First-principles data

r²SCAN run on CuGeNO (No. 26) finished: lattice constant a = 3.067 Å, lattice constant b = 6.755 Å, lattice constant c = 5.110 Å, density = 5.213 g/cm³, mean distance to the nearest neighbour = 1.810 Å, shortest distance between two atoms = 1.760 Å
AM05 run on Ti3In3Al2 (No. 189) (remark: doubtful: it includes the strain energy of another functional's geometry) finished: formation energy = -0.23 eV/atom
r²SCAN run on HfTaNb6 (Amm2), neutral Nb vacancy (site 4 of 4), 32-atom cell finished: mean outward shift of the defect site's first shell of neighbours = -0.031 Å, largest shift of a host atom = 0.322 Å
r²SCAN run on MgNi2IrO6 (No. 146), Sn(Ni) center (site 1 of 2), substitution level 1/8 (remark: doubtful) finished: lattice constant a = 5.075 Å, lattice constant c = 13.70 Å, mean distance from the doped site to its 6 nearest neighbours = 2.064 Å, change in volume per atom = 2.613 %
HSE06 run on VW2GeSi5 (No. 42), (010) surface plane, 6.8-Å-thick slab finished: density of states within about 0.2 eV of the Fermi level = 0.452 states/eV per atom
r²SCAN run on ScCu3Ga2 (P63/mmc), (10-10) surface, 7.2 Å film finished: calculated band gap = 0.00 eV
PBEsol run on Sc2SnSe (R-3m) finished: lattice constant a = 3.703 Å, lattice constant c = 21.89 Å, density = 5.511 g/cm³, mean distance to the nearest neighbour = 2.738 Å, mean distance from Sn to its 6 nearest neighbours = 2.972 Å
PBEsol run on wolframite-type gallium orthotantalate, (010) surface plane, 5.6-Å-thick slab (remark: doubtful: the cells may differ in a second way, such as a distortion that only some of them made, so their differences needn't come from the stated change) finished: surface energy = 0.71 J/m2
optPBE-vdW run on antiperovskite Y3AlC, B(C) center, substitution level 1/8 finished: substitution energy = 1.69 eV
PBEsol run on Co3Si, film with its surfaces parallel to the (100) planes, approximately 8 Å thick, with Rh on the outermost Co sites finished: net magnetic moment = 0.32 μB/atom
r²SCAN run on TiNb5Mo6 (No. 71), neutral V(Nb) center (site 2 of 3), 24-atom simulation cell finished: density of states within about 0.4 eV of the Fermi level = 0.929 states/eV per atom
HSE06 run on Zn2BiSbO6 (No. 148), F(O) center, substitution level 1/18 finished: calculated widest gap near the Fermi level = 2.216 eV, calculated gap between filled and empty levels = 0.000 eV
LDA run on ScBi4SbTe9 (No. 8) finished: mean electron effective mass = 0.22 m_e
PBEsol run on TaNbMoP3 (No. 8), neutral V(Mo) center, 36-atom simulation cell finished: density of states within about 0.4 eV of the Fermi level = 0.359 states/eV per atom
HSE06 run on Cs2PdH4 (No. 136), (100) surface plane, 12.2-Å-thick slab finished: calculated smallest direct gap = 3.994 eV
MACE-MPA-0 (machine-learned potential) run on BaPd6Si4 (No. 187), neutral V(Si) center (9-fold site), relative to the pure elements, supercell of 33 atoms finished: formation energy = 2.33 eV
SevenNet-0 (machine-learned potential) run on Co6Zn2CdSi3 (No. 65) finished: formation energy = -0.29 eV/atom
LDA run on IrPt2S6 (No. 12) finished: density of states within about 0.4 eV of the Fermi level = 0.442 states/eV per atom
rVV10 run on SnPt2O6 (No. 12), 2D form, 1-layer finished: hole mass (harmonic mean over directions) = 1.508 m_e
PBEsol run on Mg7In2 (No. 162), (11-20) surface plane, 11.0-Å-thick slab finished: surface energy = 0.72 J/m2
MACE-MPA-0+D3(BJ) (machine-learned potential) run on RbScTe2 (No. 194), (11-20) surface plane, 6.4-Å-thick slab finished: surface energy = 0.60 J/m2
r²SCAN run on MgCdSSe (P4/mmm) finished: density of states within about 0.4 eV of the Fermi level = 0.083 states/eV per atom
PBEsol run on BaCoSi (No. 129), (100) surface plane, 3.9-Å-thick slab finished: work function = 3.29 eV
PBEsol run on Al2AsSb (Pmc21) (remark: doubtful) finished: mean electronic relative permittivity = 11.02, long-wavelength refractive index (mean over directions) = 3.319
HSE06 run on ScNiAl2 (Cmcm), (001) surface, 16.6 Å film finished: density of states within about 0.2 eV of the Fermi level = 0.328 states/eV per atom
PBEsol0 run on M'-yttrium orthotantalate (No. 13), Sc(Ta) center, substitution level 1/4 finished: calculated widest gap near the Fermi level = 3.679 eV, calculated gap between filled and empty levels = 2.683 eV, net spin moment of the cell = 2 μB, largest spin moment on one atom = 0.788 μB; vs expt.: undoped YTaO4 (P2/c): band gap 5.1 eV (powder, absorption edge and luminescence excitation)
HSE06 run on YTiNbIr2 (I-4m2), (100) surface, 4.3 Å film finished: work function = 3.87 eV
PBEsol+DMFT run on MgLa2RhO6 (P21/c), (010) surface, 11.2 Å film finished: largest lasting moment of a d shell in the paramagnet = 0.773 μB, largest instantaneous moment of a d shell = 1.394 μB
HSE06 run on thorium monoselenide (No. 221), (110) surface plane, 5.1-Å-thick slab finished: calculated band gap = 0.00 eV; vs expt.: bulk ThSe (Fm-3m): band gap 0 eV (a metal, no gap)
HISS run on Ba2SnBi2 (No. 71), (001) surface plane, 15.3-Å-thick slab finished: density of states within about 0.2 eV of the Fermi level = 0.463 states/eV per atom
PBEsol run on Rb2LiRhBr6 (No. 164), (10-10) surface plane, 12.6-Å-thick slab finished: electron affinity = 3.70 eV
RS-DDH run on double perovskite Sr2CaMoO6, Ag(Ca) center, substitution level 1/4 (remark: doubtful) finished: calculated widest gap near the Fermi level = 1.699 eV; vs expt.: undoped Sr2CaMoO6 (P21/c): band gap 2.7 eV (powder, diffuse reflectance)